{"formula": "YAu4P2F", "sg": "Cmmm, No. 65", "xc": "r²SCAN+rVV10", "cell volume per atom [Å³/atom]": 22.8}
{"formula": "AgInS2", "sg": "R-3m", "xc": "r²SCAN", "cell volume per atom [Å³/atom]": 19.9, "lab value": "volume = 19.76 Å³/atom (diffraction)"}